epsilon-SnCu3 (Pmmn, No. 59), a < b setting by RPBE (remark: not checked against measurements) => λ_ep 0.299, λ_tr along the a axis 0.297, transport electron-phonon coupling constant λ_tr along b 0.312, transport electron-phonon coupling constant λ_tr along c 0.326, ω_log 11.0 meV
AgAuZn2 (Fm-3m) by r²SCAN+SOC (remark: not checked against measurements) => λ_ep 0.472, transport electron-phonon coupling constant λ_tr 0.511, ω_log 7.82 meV
GaRhLi2 (F-43m, No. 216) by DFT-r2SCAN (remark: not checked against measurements) => λ_ep 0.314, transport electron-phonon coupling constant λ_tr 0.333, ω_log 16.7 meV
L21 InCu2Lu by DFT-r2SCAN (remark: not checked against measurements) => λ_ep 0.325, transport electron-phonon coupling constant λ_tr 0.350, ω_log 10.9 meV
L12 zirconium trialuminide (Pm-3m, No. 221) by RPBE (remark: not checked against measurements) => λ_ep 0.396, transport electron-phonon coupling constant λ_tr 0.426, ω_log 22.8 meV
ε1-copper germanide, a < b setting by DFT-r2SCAN (remark: not checked against measurements) => λ_ep 0.309, λ_tr along the a axis 0.324, transport electron-phonon coupling constant λ_tr along b 0.328, transport electron-phonon coupling constant λ_tr along c 0.336, ω_log 14.8 meV
AlPdLu (P-62m, No. 189) by RPBE (remark: not checked against measurements; the phonons aren't converged; the lattice has imaginary phonons at 295 K in one or more functionals) => λ_ep 0.442, λ_tr along the a axis 0.457, transport electron-phonon coupling constant λ_tr along c 0.651, ω_log 10.3 meV
NiAs-type PbPt by DFT-r2SCAN (remark: not checked against measurements) => λ_ep 0.777, λ_tr along the a axis 0.666, transport electron-phonon coupling constant λ_tr along c 0.728, ω_log 7.15 meV
α-titanium silicocarbide by DFT-r2SCAN (remark: not checked against measurements) => λ_ep 0.383, λ_tr along the a axis 0.401, transport electron-phonon coupling constant λ_tr along c 0.422, ω_log 28.5 meV
Co2ZrSi2 (I4/mmm, No. 139) by r²SCAN+SOC (remark: not checked against measurements) => λ_ep 0.214, λ_tr along the a axis 0.239, transport electron-phonon coupling constant λ_tr along c 0.221, ω_log 25.1 meV
AlAgLi2 (F-43m, No. 216) by RPBE (remark: not checked against measurements) => λ_ep 0.373, transport electron-phonon coupling constant λ_tr 0.370, ω_log 18.0 meV
Rh3V (Pm-3m, No. 221) by DFT-PBEsol (remark: not checked against measurements) => λ_ep 0.298, transport electron-phonon coupling constant λ_tr 0.310, ω_log 21.7 meV
InHfCu2 (Fm-3m, No. 225) by RPBE (remark: not checked against measurements) => λ_ep 0.293, transport electron-phonon coupling constant λ_tr 0.333, ω_log 11.0 meV
IrZr (Cmcm, No. 63) by DFT-r2SCAN (remark: not checked against measurements) => λ_ep 0.199, λ_tr along the a axis 0.222, transport electron-phonon coupling constant λ_tr along b 0.219, transport electron-phonon coupling constant λ_tr along c 0.193, ω_log 12.0 meV
D022 HfAl3, tetragonal D0_22-ordered, space group I4/mmm (No. 139) by DFT-r2SCAN (remark: not checked against measurements) => λ_ep 0.213, λ_tr along the a axis 0.226, transport electron-phonon coupling constant λ_tr along c 0.209, ω_log 23.8 meV
rock-salt SnAs (Fm-3m) by r²SCAN+SOC (remark: not checked against measurements; the phonons aren't converged) => λ_ep 0.568, transport electron-phonon coupling constant λ_tr 0.660, ω_log 13.3 meV [experiment: electron–phonon coupling constant 0.62 (by McMillan's formula, from transport and heat capacity measurements)]
CaCu5-type Cu5Sr by RPBE (remark: not checked against measurements) => λ_ep 0.268, λ_tr along the a axis 0.252, transport electron-phonon coupling constant λ_tr along c 0.272, ω_log 12.6 meV
GaV2C MAX phase by DFT-PBEsol (remark: not checked against measurements) => λ_ep 0.271, λ_tr along the a axis 0.305, transport electron-phonon coupling constant λ_tr along c 0.285, ω_log 31.6 meV
Li2AgIn (F-43m) by r²SCAN+SOC (remark: not checked against measurements) => λ_ep 0.410, transport electron-phonon coupling constant λ_tr 0.402, ω_log 12.1 meV
C49 zirconium disilicide by DFT-r2SCAN (remark: not checked against measurements) => λ_ep 0.225, λ_tr along the a axis 0.225, transport electron-phonon coupling constant λ_tr along b 0.227, transport electron-phonon coupling constant λ_tr along c 0.221, ω_log 27.7 meV
ThCr2Si2-type Co2ScSi2 by RPBE (remark: not checked against measurements) => λ_ep 0.221, λ_tr along the a axis 0.246, transport electron-phonon coupling constant λ_tr along c 0.243, ω_log 25.2 meV
A15 Mo3Si (Pm-3n) by DFT-r2SCAN (remark: not checked against measurements) => λ_ep 0.434, transport electron-phonon coupling constant λ_tr 0.416, ω_log 25.1 meV
Ag5Sr (P6/mmm, No. 191) by DFT-r2SCAN (remark: not checked against measurements) => λ_ep 0.279, λ_tr along the a axis 0.268, transport electron-phonon coupling constant λ_tr along c 0.267, ω_log 8.46 meV
Zn5Ca (P6/mmm, No. 191) by DFT-PBEsol (remark: not checked against measurements) => λ_ep 0.420, λ_tr along the a axis 0.422, transport electron-phonon coupling constant λ_tr along c 0.370, ω_log 12.7 meV
hexagonal RuHfP by DFT-PBEsol (remark: not checked against measurements; the phonons aren't converged; the lattice has imaginary phonons at 295 K in one or more functionals) => λ_ep 1.48, λ_tr along the a axis 1.63, transport electron-phonon coupling constant λ_tr along c 1.43, ω_log 12.7 meV
Ni2Ga3 (P-3m1) by DFT-PBEsol (remark: not checked against measurements) => λ_ep 0.179, λ_tr along the a axis 0.199, transport electron-phonon coupling constant λ_tr along c 0.177, ω_log 18.3 meV
Au2Y (I4/mmm, No. 139) by r²SCAN+SOC (remark: not checked against measurements) => λ_ep 0.242, λ_tr along the a axis 0.269, transport electron-phonon coupling constant λ_tr along c 0.220, ω_log 9.13 meV
ScRu2 (P63/mmc) by DFT-r2SCAN (remark: not checked against measurements) => λ_ep 0.947, λ_tr along the a axis 0.898, transport electron-phonon coupling constant λ_tr along c 0.932, ω_log 14.9 meV
Hf2PbC (P63/mmc) by RPBE (remark: not checked against measurements) => λ_ep 0.389, λ_tr along the a axis 0.412, transport electron-phonon coupling constant λ_tr along c 0.403, ω_log 14.8 meV
CaCu2Ge2 (I4/mmm) by DFT-r2SCAN (remark: not checked against measurements) => λ_ep 0.308, λ_tr along the a axis 0.316, transport electron-phonon coupling constant λ_tr along c 0.305, ω_log 14.6 meV
Pd2CaP2 (I4/mmm, No. 139) by RPBE (remark: not checked against measurements) => λ_ep 0.460, λ_tr along the a axis 0.576, transport electron-phonon coupling constant λ_tr along c 0.397, ω_log 13.9 meV [experiment: electron–phonon coupling constant 0.46 (single crystal, by McMillan's formula)]
Pd5Ca (P6/mmm, No. 191) by DFT-PBEsol (remark: not checked against measurements) => λ_ep 0.380, λ_tr along the a axis 0.382, transport electron-phonon coupling constant λ_tr along c 0.425, ω_log 11.3 meV